{"compound": "Na2O5S2", "space_group": "#11", "method": "MACE-MPA-0 (machine-learned potential)", "largest normal-mode wavenumber at the simulation cell's Brillouin-zone center [cm^-1]": 1115}
{"compound": "As4B8P3Sb", "space_group": "#6", "method": "r2SCAN", "remark": "doubtful", "one-third of the trace of the high-frequency dielectric tensor": 9.402, "directionally averaged long-wavelength refractive index": 3.066}
{"compound": "BNaO2", "space_group": "#9", "experiment": "BNaO2 (R-3c): volume = 11.08 Å³/atom (diffraction)", "method": "MACE-MPA-0 (machine-learned potential)", "volume [A^3/atom]": 13.3}
{"compound": "Mn6GaSn2Si3", "space_group": "Cmmm", "system": "at 8 GPa", "method": "PBEsol", "volume [A^3/atom]": 12.1}
{"compound": "Cs3MoNaO8W", "space_group": "#156", "system": "+0.5% biaxial strain parallel to (0001)", "method": "r2SCAN", "volume [A^3/atom]": 20.7}
{"compound": "I6KLaTl2", "space_group": "#146", "method": "WC", "lowest zone-centre optic mode frequency (negative when imaginary) [cm^-1]": 22.91}
{"compound": "CoPdV6", "space_group": "#200", "method": "BEEF-vdW", "formation energy [eV atom⁻¹]": -0.11}
{"compound": "Al4O10SiZr", "space_group": "#38", "method": "MACE-MPA-0+D3(BJ) (machine-learned potential)", "formation energy [eV atom⁻¹]": -3.16}